Computed values

Al$_{2}$AsSb (space group P$\bar{4}$m2, tetragonal), (100) slab, 14.8 Å thick / PBE / ionization energy: 4.86 eV
RuO2 (space group P42/mnm), neutral H interstitial, 24-atom cell, O-rich / MACE-MPA-0 (machine-learned potential) / defect formation energy: -0.47 eV
As2Se3, neutral Se-on-As antisite in a sheet, 30-atom cell / HSE06@PBE (remark: doubtful) / ionization energy: 5.38 eV
TaWMo (space group P3m1, trigonal) / PBE / energy of formation: -0.10 eV/atom
Ge$_{2}$SiC (space group Cm, monoclinic), Ga$_{\mathrm{Ge}}$ center (next to 3 C and 1 Ge), with 25% gallium / GFN1-xTB (tight binding) / density of states within about 0.4 eV of the Fermi level: 0.204 states/eV per atom
Cs$_{6}$InAs$_{3}$ (space group P2$_{1}$/m, monoclinic) / HSE06@PBE / theoretical smallest direct gap: 1.198 eV
antifluorite Rb2Se (space group Fm-3m) / PBEsol / mean electron mass: 0.31 m_e
MnCoP (space group Pnma, orthorhombic) / PET-OMat-S (machine-learned potential) / volume: 11.3 Å³/atom; vs measured: volume 11.64 Å³/atom (diffraction)
Ga2Al3As5 (space group Cm) / HSE06 / theoretical band gap: 1.91 eV
C54 TiGe$_{2}$ (space group Fddd, orthorhombic), (100) slab, 3.7 Å thick / MS2 / work function: 4.04 eV
NbP (space group I41md), (110) surface, 4.7 Å film / PET-OMAD-S+D3(BJ) (machine-learned potential) / surface energy: 3.06 J/m2
Zn6SSe5 (space group P3m1), neutral Se vacancy (site 1 of 5), 48-atom cell / PBEsol / theoretical gap between filled and empty levels: 1.194 eV
TiMo5Co4Si6 (space group Amm2) / PBEsol (remark: doubtful: it includes the strain energy of another functional's geometry) / energy of mixing from Ti3Co2Si3 and Mo3Co2Si3 in the Cmcm structure: -26.55 meV/atom
Te2GeO6 (space group P21/c) / PBEsol / volume: 14.7 Å³/atom; vs measured: volume 14.81 Å³/atom (293 K, diffraction)
CdZnS$_{2}$ (space group P3m1, trigonal), Zn$_{\mathrm{i}}^{0}$ center, 36 atoms per supercell / LDA (remark: doubtful) / theoretical widest gap near the Fermi level: 0.747 eV
WN (space group P6$_{3}$mc, hexagonal), (10$\bar{1}$0) slab, 7.5 Å thick / r²SCAN (remark: doubtful: the cells may differ in a second way, such as a distortion that only some of them made, so their differences needn't come from the stated change) / surface energy: 1.41 J/m2
KNaVF6 (space group F-43m), Fe substituting for V, 1 in 4 / MS2 (remark: doubtful) / density of states within about 0.4 eV of the Fermi level: 0.465 states/eV per atom / spin polarisation near the Fermi level: 52.92 %
Ca$_{2}$SrPBi (space group P4/mmm, tetragonal), (110) slab, 12.3 Å thick / PBE / electron affinity: 3.43 eV
rock-salt HfN (space group Fm$\bar{3}$m, cubic) / PW91 / density of states within about 0.2 eV of the Fermi level: 0.300 states/eV per atom / mean Fermi velocity: 11.01 10⁵ m/s
MoSeTe (space group P6$_{3}$mc, hexagonal), Cr$_{\mathrm{Mo}}$ center, with 25% chromium / rev-vdW-DF2 (remark: doubtful) / lattice constant a: 3.400 Å / lattice constant c: 13.41 Å / mean distance from the doped site to its 6 nearest neighbours: 2.548 Å / change in volume per atom: -1.782 %
Cd3Hg3S2Se4 (space group P3m1), neutral Hg vacancy (site 1 of 3), 36-atom cell, from the pure elements / LDA (remark: doubtful: it includes the strain energy of another functional's geometry) / defect formation energy: 2.87 eV
TiMoN$_{2}$ (space group P3m1, trigonal), vanadium at the Mo position (site 2 of 2), 1-in-8 replacement / LDA (remark: doubtful: it includes the strain energy of another functional's geometry) / substitution energy: -1.19 eV
GeSi$_{11}$ (space group P3m1, trigonal), B$_{\mathrm{Si}}$ center (site 9 of 11), 1-in-44 replacement / PBE (remark: doubtful) / substitution energy: 0.74 eV
RuGe$_{2}$, (111)-oriented slab, ~14 Å thick, outermost Ge replaced by Si / LDA / work function: 5.00 eV
Y$_{4}$SO$_{5}$ (space group P2$_{1}$2$_{1}$2, orthorhombic) / LDA / hole mass (harmonic mean over directions): 1.051 m_e
Hf4TaS6Te4 (space group P-3m1), neutral S interstitial, 45-atom cell, from the pure elements / PET-MAD-S 1.6 (machine-learned potential) (remark: doubtful: it includes the strain energy of another functional's geometry) / defect formation energy: 3.11 eV
Pt$_{3}$S$_{3}$Te$_{2}$Se, 2D form / PBE / mean distance to the nearest neighbour: 2.508 Å / height between the outermost atoms: 2.674 Å / lattice constant a: 6.501 Å / mean distance from Se to its 3 nearest neighbours: 2.490 Å / mean distance from Te to its 3 nearest neighbours: 2.639 Å
GeSnSi4N8 (space group Pm) / MACE-MPA-0 (machine-learned potential) / bulk modulus: 167 GPa
Sn2GeSeTe2 (space group P3m1), (11-20) surface, 8.5 Å film / PBEsol / surface energy: 0.31 J/m2
CdBe$_{4}$S$_{3}$Se$_{2}$ (space group R3m, rhombohedral), (11$\bar{2}$0) slab, 5.4 Å thick / PBEsol / theoretical band gap: 2.27 eV
TiIrO$_{4}$ (space group Cmmm, orthorhombic), (100) slab, 9.6 Å thick / PBE / density of states within about 0.2 eV of the Fermi level: 0.619 states/eV per atom
Si$_{2}$P$_{2}$S (space group Cmc2$_{1}$, orthorhombic) / PBEsol / volume: 19.6 Å³/atom